Computed values

[DFT (r2SCAN)] ThAl2 (No. 227): ΔHf = -0.44 eV per atom; vs experiment: ThAl2 (P6/mmm): formation enthalpy -140 kJ/mol, or -0.485 eV/atom (298 K, direct synthesis calorimetry)
[hybrid DFT (HSE06)] YBO3 (No. 62): calculated direct band gap = 6.56 eV, theoretical density = 4.59 g cm⁻³, energy relative to the most stable decomposition products = 83 meV per atom
[r2SCAN+U] Y2VO5 (No. 15): Li insertion capacity = 85 mAh/g
[DFT (r2SCAN)] YTiSi (No. 129): ΔHf = -0.74 eV per atom
[DFT (r2SCAN)] Mg3Zr2O7 (No. 63): theoretical density = 4.26 g cm⁻³, energy relative to the most stable decomposition products = 180 meV per atom, cohesive energy (E_coh) = 6.21 eV per atom
[PBEsol+DMFT at 600 K with a fixed double counting, paramagnetic] Y3CoAl3 (No. 63), double counting: fixed, bands: pbesol, kelvin: 600: calculated paramagnetic-phase band gap from dynamical mean-field theory = 0.0 eV, effective mass enhancement from dynamical mean-field theory = 1.15, electronic specific heat coefficient γ per formula unit from dynamical mean-field theory = 16.8 mJ/(mol K²), local magnetic moment at long times in dynamical mean-field theory = 0.30 μB, DMFT instantaneous local magnetic moment = 1.474 μB
[hybrid DFT (HSE06)] Ba3CaO4 (No. 38): calculated energy gap = 3.75 eV
[r2SCAN+rVV10] BaCa2As2 (No. 164): ΔHf = -1.42 eV per atom
[r2SCAN+U] Pb2WO5 (C2/m): shear modulus = 16 GPa, Young's modulus = 42 GPa
[r2SCAN+U] LiFeMoO4Cl (P21/m): ΔHf = -1.91 eV per atom
[DFT (r2SCAN)] wurtzite InP (No. 186): calculated energy gap = 1.10 eV; vs experiment: InP (P63mc): band gap 1.42 eV (nanostructure, 300 K, photoluminescence)
[r2SCAN+U] double perovskite Ca2FeWO6: theoretical density = 5.85 g cm⁻³, energy relative to the most stable decomposition products = -13 meV per atom
[hybrid DFT (HSE06)] beta-Mn2V2O7 (C2/m): maximum magnetic moment on an individual atom = 4.19 μB, saturation magnetization = 0.00 T, energy of the lowest non-ferromagnetic order relative to the ferromagnetic state = -4 meV per magnetic atom; vs experiment: Mn2V2O7 (alpha, triclinic, P-1): ordered moment 5.19 μB (single crystal, for Mn, 4 K, single-crystal neutron diffraction refinement)
[DFT (r2SCAN)] TiCoRuAl (No. 216): magnetic moment per atom = 0.00 μB per atom
[hybrid DFT (HSE06)] Bi2GeS4 (No. 166): calculated energy gap = 1.14 eV
[DFT (r2SCAN)] LiP (No. 14): ΔHf = -0.61 eV per atom